{"formula": "AgF6Hf", "sg": "#123", "case": "P4/mmm order with 67% unlike pairs", "xc": "DFT (LDA)", "computed band gap [eV]": 0.00}
{"formula": "AlGaNSb", "sg": "#26", "xc": "N12-SX", "computed band gap [eV]": 0.00}
{"formula": "anti-ThCr2Si2-type BiGd2O2", "case": "+1% biaxial strain in the (001) plane", "xc": "HSE12s", "computed band gap [eV]": 0.00}
{"formula": "O2Sc", "sg": "#141", "xc": "HISS", "computed band gap [eV]": 0.00}
{"formula": "ClHg", "sg": "#139", "xc": "HSE06+D3", "computed band gap [eV]": 3.69, "experiment": "band gap = 3.5 eV"}
{"formula": "CdSn3Se4", "sg": "R-3m", "case": "R3m order with 12% unlike pairs", "xc": "DFT-HSE06", "computed band gap [eV]": 0.00}
{"formula": "Bi2CaZn2", "sg": "#164", "xc": "DFT-HSE06", "computed band gap [eV]": 0.00}
{"formula": "Mg3ZnPb2S4Se2", "sg": "P1", "case": "+1.5% biaxial strain in the (001) plane", "xc": "TPSSh", "computed band gap [eV]": 2.60}
{"formula": "chalcopyrite MgSiAs2", "sg": "I-42d", "case": "+0.75% shear strain between [100] and [001]", "xc": "DFT-HSE06", "computed band gap [eV]": 1.84, "experiment": "unstrained MgSiAs2 (I-42d): band gap = 1.83 eV"}
{"formula": "spinel Ga2O4Zn", "case": "+1.6% uniaxial strain along [001], other dimensions held", "xc": "GLLB-SC", "computed band gap [eV]": 4.55}
{"formula": "Br2GaI", "sg": "#194", "xc": "WC", "computed band gap [eV]": 0.90}
{"formula": "ordered In1.5Al0.5O3", "sg": "#36", "xc": "rSCAN", "computed band gap [eV]": 1.30}